First-principles data

1. half-Heusler LaPtBi in F-43m: RPBE volume 29 Å³/atom
2. SrMnO3 in Pm-3m: DFT-PBEsol (remark: not the ground state) density 5.815 g/cm³, mean distance to the nearest neighbour 2.052 Å, lattice constant a 3.789 Å, shortest distance from Mn to another atom 1.895 Å; vs experiment: a = 3.804 Å (cubic perovskite, powder, diffraction)
3. indium aluminum oxide In3AlO6 in R3, No. 146, under uniaxial strain of -0.75% in the [1-100] direction: DFT-PBEsol energy relative to the unstrained cell 0.498 meV/atom, uniaxial stress, positive in tension -1.688 GPa
4. cubic silver tantalate, (001) biaxial strain, ε = -3%: DFT-PBEsol mean electron mass 0.32 m_e
5. VNiGe2Si2 in F222, No. 22: DFT-PBEsol density of states within about 0.2 eV of the Fermi level 0.828 states/eV per atom
6. zinc manganese oxide Zn2Mn3O5 in I4/mmm, No. 139, constrained to the Cd2Mn3O5 lattice: DFT-PBEsol density of states within about 0.2 eV of the Fermi level 0.172 states/eV per atom, spin polarisation near the Fermi level 74.42 %, largest spin moment on one atom 4.465 μB
7. HfSiC2 in P6_3mc, No. 186: WC volume 13 Å³/atom
8. Zr2WTiSe8, sheet: DFT-HSE06 (remark: doubtful: this k-mesh is coarse for a metal) work function 5.0 eV
9. vanadium zirconium titanium silicide VZr4Ti3Si8 in Pm, No. 6: MACE-MPA-0 (machine-learned potential) shear modulus (Hill average) 93.81 GPa, Young's modulus (Hill average) 232.1 GPa
10. Cu3Te2Se in P-6m2, No. 187: DFT (LDA) density of states within about 0.4 eV of the Fermi level 0.354 states/eV per atom
11. MgZnAl4O8 in F-43m: HSEsol calculated band gap 6.2 eV
12. In3GaTe2Se2 in P3m1, +0.8% biaxial strain in the (0001) plane: r2SCAN+D3(BJ) volume 32 Å³/atom
13. fluorite-type PtSn2 in Fm-3m, No. 225, (001) biaxial strain, ε = -0.8%: PET-OMat-S (machine-learned potential) energy relative to the unstrained cell 0.670 meV/atom, mean in-plane stress, positive in tension -0.622 GPa
14. spinel CuRh2Se4, pressure: 5 GPa: DFT-r2SCAN lattice constant a 10.16 Å, density 7.421 g/cm³, mean distance to the nearest neighbour 2.374 Å, shortest distance from Rh to its first shell of neighbours 2.461 Å, longest distance from Rh to its first shell of neighbours 2.461 Å, change in volume -4.348 %; vs experiment: CuRh2Se4 (cubic spinel, Fd-3m) at ambient pressure: a = 10.27 Å (ceramic, X-ray diffraction)
15. HfZrGe2O8 in I-4m2, -4.5% biaxial strain in the (001) plane, other dimensions held: DFT-PBEsol (remark: without LO-TO splitting) top optical phonon 1014 cm-1
16. sodium magnesium phosphide NaMgP in P6_3mc, No. 186, +2.25% biaxial strain parallel to (0001), zero out-of-plane strain: PET-MAD-S 1.6 (machine-learned potential) energy relative to the unstrained cell 9.544 meV/atom, mean in-plane stress, positive in tension 2.599 GPa
17. HfO2 in Pca21, +4.5% shear strain between [100] and [010]: DFT-PBEsol (remark: doubtful) hole mass (harmonic mean over directions) 1.650 m_e
18. titanium selenide Ti5Se4 in I4/m, No. 87: DFT-r2SCAN volume 18 Å³/atom
19. TaSi2C2Sn in Imm2, No. 44: DFT-PBEsol volume 14 Å³/atom
20. Fe in Fm-3m: CHGNet 0.3.0 (machine-learned potential) elastic constant C11 31.16 GPa, elastic constant C12 52.70 GPa, elastic constant C44 67.38 GPa
21. gray selenium (Se), uniaxial ε_[11-20] = -2.25%, ε⊥ = 0: PBE+D3(BJ) calculated band gap 0.4 eV; vs experiment: unstrained Se (P3121): band gap 1.8 eV (298 K)
22. Al3P2As in P3m1, +1% uniaxial strain along [0001]: DFT-PBEsol lattice constant a 3.909 Å, lattice constant c 9.691 Å, density 2.820 g/cm³, mean distance to the nearest neighbour 2.391 Å, shortest distance from P to its first shell of neighbours 2.381 Å, longest distance from P to its first shell of neighbours 2.389 Å
23. InGaSbCl in P3m1, No. 156, pressure: 1 GPa: vdW-DF-C09 volume 25 Å³/atom
24. sodium alanate (NaAlH4) in P4_2/nmc, No. 137: DFT-PBEsol (remark: doubtful) volume 13 Å³/atom; vs experiment: NaAlH4 (I41/a): volume 11.92 Å³/atom (diffraction)
25. Rh-Ni-Ag compound RhNi2Ag in P3m1, No. 156: DFT-PBEsol density of states within about 0.2 eV of the Fermi level 1.509 states/eV per atom, mean Fermi velocity 2.126 10⁵ m/s, spin polarisation near the Fermi level -66.15 %, largest spin moment on one atom 0.840 μB
26. zirconium titanium tin telluride Zr2TiSnTe8 in P2/m, No. 10, under uniaxial strain of +3% in the [100] direction: DFT (LDA) volume 30 Å³/atom
27. ScBi2MnO6 in R3: SevenNet-l3i5 (machine-learned potential) volume 14 Å³/atom
28. zinc mercury telluride Zn2HgTe3 in Imm2, No. 44: Stillinger-Weber (force field) (remark: without LO-TO splitting) top optical phonon 271 cm-1
29. cadmium iodide (CdI2), 2D sheet: DFT-PBE calculated band gap 2.5 eV
30. lead zirconium ruthenium oxide Pb2ZrRuO6 in P4/mmm, No. 123: LAK (remark: doubtful: it includes the strain energy of another functional's geometry) energy of formation -2.0 eV/atom
31. strontium titanium oxide SrTi3O6 in P4/mmm, No. 123: TPSS density of states within about 0.2 eV of the Fermi level 0.299 states/eV per atom, spin polarisation near the Fermi level 68.22 %, largest spin moment on one atom 1.581 μB
32. Pb5SSe2Te2 in Imm2, on the lattice of Sn5SSe2Te2: DFT-PBEsol mean distance to the nearest neighbour 2.969 Å, mean distance from the Pb site to its 6 nearest neighbours 3.030 Å